Calculated properties

| crystal | symmetry | case | observed | theory | computed lowest direct bandgap [eV] |
|---|---|---|---|---|---|
| tetragonal barium beryllium nitride (BaBe₂N₂) | I4/mcm | (101) slab, 4.7 Å thick film | - | HSE06 | 2.542 |
| orthorhombic SiP₂ | Pnma | freestanding sheet, 2-layer-thick film | bulk SiP2 (orthorhombic layered, Pnma): smallest direct gap 2.26 eV (polarisation-resolved reflectance contrast) | EV93 | 1.559 |
| monoclinic silver cadmium gallium selenide (AgCd₂GaSe₄) | Cm | (010) slab, 8.4 Å thick film | bulk AgCd2GaSe4 (Pmn21): band gap 1.7 eV (293 K, optical absorption edge) | HSE03 | 1.868 |
| HgGaSbTe | R3m | (11-20) surface, 6.6 Å film | - | r2SCAN | 0.868 |
| rhombohedral RbBS₂ | R3̄c | (112̄0) slab, 7.9 Å thick film | - | HISS+SOC | 4.146 |
| orthorhombic cesium mercury gallium telluride (CsHg₂GaTe₄) | I222 | (001) slab, 9.4 Å thick film | - | HSEsol | 2.399 |
| monoclinic calcium tantalum oxide (Ca₂Ta₂O₇) | C2/m | (110) slab, 5.4 Å thick film | - | HSE06 | 5.429 |
| tetragonal magnesium zinc selenide (MgZn₂Se₃) | I4̄m2 | (100) slab, 6.1 Å thick film | - | HSE06 | 3.033 |